Zn3CdSiO6 in R3m; DFT-HSE06; calculated band-gap energy: 1.92 eV
NiAu7 in Fm-3m; LAK; V/N: 18.2 A^3/atom
ordered Cd0.25Zn0.75S in R3m; DFT-HSE06; calculated Eg (direct): 2.682 eV [measured: Cd0.25Zn0.75S (alloy, P63mc): band gap = 3.2 eV (film, optical absorption)]
ZnAu2GeTe2Se2 in P1; DFT-r2SCAN; E_f: -0.22 eV/atom
Rh2CoTa in P4/mmm; DFT-HSE06 (remark: without LO-TO splitting); highest phonon wavenumber at q = 0 (without LO–TO splitting): 262 1/cm
La3Rb3S3Te2Se in Cm, fixed K3La3S3Te2Se cell; DFT-PBEsol (remark: without LO-TO splitting); highest phonon wavenumber at q = 0 (without LO–TO splitting): 225 1/cm
CoIrTa in P63/mmc; DFT (LDA); DOS near EF (about ±0.2 eV): 0.733 states/eV per atom
GeSi2 in I41/amd, external pressure of 1.5 GPa; DFT-r2SCAN; a: 3.876 Å; unit-cell edge length c: 16.42 Å; crystallographic density Dx: 3.470 g/cc; average nearest-neighbor distance: 2.360 Å; distance from germanium to the closest atom in its first coordination shell: 2.384 Å; longest Ge–X distance (X = first-shell neighbor): 2.384 Å
Ni2Cu2Al in I4/mmm, +2% biaxial strain in the (001) plane; DFT (LDA); DOS near EF (about ±0.2 eV): 0.464 states/eV per atom
Heusler TiFe2Sn in Fm-3m, +3.6% shear strain between [001] and [110]; DFT-HSE06; calculated band-gap energy: 1.42 eV
SnAg2F6 in P-31m; SG4 (remark: doubtful); hole effective mass (harmonic mean over directions): 2.717 m_0
Hg3SeTe2 in P63mc; r2SCAN+D4; V/N: 33.2 A^3/atom
K6Zn3O in C2/m; DFT-HSE06; DOS near EF (about ±0.2 eV): 0.365 states/eV per atom
germanium diiodide in R-3m; rVV10; V/N: 36.7 A^3/atom [measured: GeI2 (P-6m2): volume = 32.94 Å³/atom (diffraction)]
ordered W0.4Mo0.6 in I4/mmm; DFT-PBEsol; room-temperature resistivity: 5.7 μΩ·cm
β-Si3N4 in P63/m, -2.25% uniaxial strain along [11-20], other dimensions held; HSE06+BSE; refractive index at 589 nm including excitonic effects: 2.137 [measured: unstrained Si3N4 (β, P63/m): refractive index = 2.05 (at 589 nm, in the basal plane)]
Ag3Cu2 in Immm; DFT (LDA); V/N: 14.1 A^3/atom
TaV2 in P-3m1; RPA@r2SCAN; E_f: 0.03 eV/atom
BeZnSi2As4 in I-4; DFT-r2SCAN; E_f: -0.28 eV/atom
CdSbP in C2; DFT (LDA) (remark: without LO-TO splitting); highest phonon wavenumber at q = 0 (without LO–TO splitting): 423 1/cm
RbBeP in P-6m2; DFT-PBEsol; calculated band-gap energy: 0.91 eV
zinc(II) oxide, (10-10)-plane biaxial strain: -1.2%; DD-r2SCANH; calculated Eg (direct): 3.341 eV [measured: unstrained ZnO (wurtzite, P63mc): band gap = 3.2 eV]
CdPdRhSc in F-43m, fixed ScRhNiCd cell; PBEsol+SOC; calculated band-gap energy: 0.00 eV
RbLa2NaTe4 in P2/m; DFT-r2SCAN; E_f: -1.69 eV/atom